Calculated properties

fcc Sr / r2SCAN meta-GGA / Voigt–Reuss–Hill shear modulus 5.88 GPa / E_VRH 15.17 GPa / C11 15.12 GPa / C12 10.50 GPa / C44 10.78 GPa [experimental value: shear modulus 6.03 GPa, Young's modulus 15.7 GPa, C11 17 GPa (from measured phonon spectra), C12 9.9 GPa (single crystal, 298 K), C44 9.9 GPa (from measured phonon spectra)]